First-principles data

## PdNiZn2 (P4/mmm), -0.8% uniaxial strain along [110]
DFT-PBE results
mean strain normal to the load axis: 0.327 %

## MgS (magnesium monosulfide) (P63mc)
DFT (LDA) results
V/N: 22.4 Å³/atom
measured: MgS (Fm-3m): volume = 17.61 Å³/atom (diffraction)

## rock-salt columbium carbide (Fm-3m)
WC results
N(E) within ~0.2 eV of EF: 0.359 states/eV per atom
Fermi velocity averaged over the Fermi surface: 8.192 10⁵ m/s

## PtCuGa (F-43m)
PET-OMat-S (machine-learned potential) results
V/N: 16.2 Å³/atom

## ZnSe (P63mc), on the lattice of ZnS
HSE06@PBE results
calculated electronic band gap: 2.95 eV
measured: unstrained ZnSe (wurtzite, P63mc): band gap = 2.8 eV (300 K, direct)

## GeSi2 (P-3m1)
GFN1-xTB (tight binding) results
harmonic average of the effective mass of holes over crystal directions: 0.230 m_0

## TaSi5C6 (P3m1)
GFN1-xTB (tight binding) results
bulk elastic modulus: 188 GPa

## TaNbSe5 (Cmcm), at 1 GPa
DFT-r2SCAN results
longest Nb bond length in the first coordination shell: 2.473 Å
ΔV/V: -2.204 %

## Ti2TaAlC2 (P63/mmc)
PET-OMat-S (machine-learned potential) results
modulus of rigidity (Hill average): 122.4 GPa
Hill Young's modulus EH: 295.4 GPa
second-order elastic constant C11: 341.0 GPa
second-order elastic constant C12: 89.18 GPa
second-order elastic constant C13: 85.41 GPa
second-order elastic constant C33: 309.5 GPa

## Li2TaNbO6 (R3)
PBE0@PBE results
calculated electronic band gap: 6.72 eV

## GeTeO4 (Cmmm)
DFT-PBE results
V/N: 12.2 Å³/atom

## HfTa3Si4 (Pmm2)
DFT-PBEsol results
N(E) within ~0.2 eV of EF: 0.460 states/eV per atom